Simulation summary

When Sn (Fd-3m) is measured, the Debye temperature is 210 K (gray). When Sn (I41/amd) is measured, the Vickers hardness is 7.2 kgf/mm² (polycrystal, 99.8% Sn, cast), the longitudinal speed of sound is 3.38 km/s (293 K) and the transverse speed of sound is 1740 m/s.
Q: What does GGA-PBE give for diamond cubic Sn?
A: The Vickers hardness (empirical estimate) is 3.004 GPa, the longitudinal speed of sound in a polycrystal is 3.422 km/s, the transverse speed of sound in a polycrystal is 1.928 km/s and the elastic Debye temperature is 191.9 K.

Q: What does revTPSS give for rutile SnO2 [P42/mnm] (-1.6% biaxial strain in the (001) plane)?
A: The hole mass (harmonic mean over directions) is 1.345 m_e, the energy relative to the unstrained cell is 6.189 meV/atom and the mean in-plane stress, positive in tension is -4.855 GPa.

Task: estimate the mBJ result for PbHgS2 [P3m1].
Answer: computed smallest direct gap 1.762 eV

Task: estimate the GGA-PBEsol result for InGaAl2N4 [P3m1] (-1% axial strain in the [1-100] direction).
Answer: volume 11.8 Å³/atom

Q: What does HSE give for NaCuH2Te2 [Pccm]?
A: The computed band gap is 2.32 eV.

Q: What does SevenNet-l3i5 (machine-learned potential) give for Hf3Co3GeSi2 [P-6] (remark: without LO-TO splitting)?
A: The highest zone-center phonon frequency is 361 cm-1.

Task: estimate the PBE+D3(BJ) result for In4Se3S [P3m1] ((0001) plane strained biaxially by +2%).
Answer: energy relative to the unstrained cell 5.196 meV/atom and mean in-plane stress, positive in tension 1.405 GPa

Measurements on SrHfO3 (cubic perovskite, Pm-3m) find a band gap of 6.1 eV.
Task: estimate the HSE06@PBE result for SrHfO3 [R3m].
Answer: computed band gap 5.61 eV

Task: estimate the PW91 result for zinc-blende SiGe (remark: doubtful: it includes the strain energy of another functional's geometry).
Answer: energy relative to the P3m1 structure -1.90 meV/atom

Task: estimate the GGA-PBE result for Hf5ZrN6 [P-6m2] ((11-20) plane strained biaxially by -3.6%).
Answer: strain normal to the (11-20) plane 2.125 %

Task: estimate the r²SCAN result for ScSn3Ge4 [Pm-3m] (remark: doubtful).
Answer: density of states within about 0.2 eV of the Fermi level 0.590 states/eV per atom

Task: estimate the MACE-MPA-0 (machine-learned potential) result for Ta3CrC2 [P63/mmc].
Answer: bulk modulus 233 GPa

Q: What does GGA-PBEsol give for HfTiO4 [C2/m] (sheared by +2.25% between the [010] and [001] axes) (remark: doubtful: the cells may differ in a second way, such as a distortion that only some of them made, so their differences needn't come from the stated change)?
A: The computed smallest direct gap is 2.933 eV.

Q: What does GGA-PBE give for Cu2PbTiO4 [I-4m2] (remark: doubtful)?
A: The density of states within about 0.2 eV of the Fermi level is 0.332 states/eV per atom.

Task: estimate the r²SCAN result for In6Ga2Te7S [Amm2].
Answer: formation energy -0.39 eV/atom

Task: estimate the rigid-ion Morse (force field) result for BaSrTiSnO6 [P4/nmm] (remark: doubtful: the cells may differ in a second way, such as a distortion that only some of them made, so their differences needn't come from the stated change).
Answer: volume 13.1 Å³/atom

Task: estimate the GGA-PBEsol result for AlGaO3 [R3c] (-0.5% axial strain in the [0001] direction).
Answer: volume 9.1 Å³/atom

Q: What does GGA-PBEsol give for a 2D form of InBiPBr (biaxially strained in plane by +1%)?
A: The lowest optical phonon at the zone centre (negative if imaginary) is 61.03 cm⁻¹.

Task: estimate the PBE+D3(BJ) result for InAlO3 [R3m] (same cell size and shape as GaAlO3).
Answer: computed smallest direct gap 0.826 eV

Task: estimate the GGA-PBE result for CdCu3S3Se [Amm2].
Answer: density of states within about 0.2 eV of the Fermi level 0.804 states/eV per atom, shear modulus (Hill average) 14.32 GPa, Young's modulus (Hill average) 40.11 GPa, Poisson's ratio (Hill average) 0.401, longitudinal speed of sound in a polycrystal 4.195 km/s and transverse speed of sound in a polycrystal 1.708 km/s

Measurements on SrS (Fm-3m) find a volume of 27.27 Å³/atom (diffraction).
Q: What does rSCAN give for rock-salt SrS [Fm-3m]?
A: The volume is 27.5 Å³/atom.

Task: estimate the GGA-PBEsol result for IrCu [R-3m] (starting from the CuPt-type structure).
Answer: volume 13.0 Å³/atom

Q: What does r²SCAN give for HgSnS2 [R3m] (remark: doubtful: it includes the strain energy of another functional's geometry)?
A: The formation energy is -0.18 eV/atom.

Task: estimate the GGA-PBE result for NbSiC2 [R3m] (sheared by +6.75% between the [1-100] and [11-20] axes).
Answer: mean distance to the nearest neighbour 1.951 Å, shortest distance from Si to its first shell of neighbours 1.904 Å and longest distance from Si to its first shell of neighbours 1.960 Å

Q: What does DFT-LDA give for rock-salt TiN?
A: The density of states within about 0.2 eV of the Fermi level is 0.404 states/eV per atom and the mean Fermi velocity is 7.304 10⁵ m/s.

Task: estimate the PET-MAD-S 1.6+D3(BJ) (machine-learned potential) result for HgCd2SeTe2 [Imm2].
Answer: formation energy -0.46 eV/atom

In experiments on Cu3Sn (Pmmn), a = 4.32, b = 5.49, c = 4.74 Å (diffraction, on the paper's own axes). In experiments on unstrained Cu3Sn (orthorhombic Cu3Ti type, Pmmn), the density is 8.9 g/cm³.
Q: What does GGA-PBEsol give for epsilon-Cu3Sn [Pmmn] (-3% axial strain in the [001] direction)?
A: The lattice constant a is 4.310 Å, the lattice constant b is 5.516 Å, the lattice constant c is 4.639 Å, the density is 9.314 g/cm³, the mean distance to the nearest neighbour is 2.597 Å and the shortest distance from Sn to its first shell of neighbours is 2.682 Å.

Q: What does BLYP give for a 2D form of BiSbTe3?
A: The mean in-plane Young's modulus of the sheet is 49.49 N/m.

Q: What does Tersoff (force field) give for 4H-Ge ((0001) plane strained biaxially by -4.5%, remaining dimensions unchanged)?
A: The energy relative to the unstrained cell is 62.27 meV/atom and the mean in-plane stress, positive in tension is -10.78 GPa.

Task: estimate the HSE06@PBE result for PbBi2SnO6 [R3] (+2% biaxial strain in the (10-10) plane).
Answer: computed band gap 3.14 eV

Q: What does r²SCAN give for NbWTi2O8 [Pm] ((001) plane strained biaxially by -1%)?
A: The volume is 10.9 Å³/atom.

Task: estimate the GGA-PBEsol result for t-ZrO2 (remark: doubtful).
Answer: hole mass (harmonic mean over directions) 1.566 m_e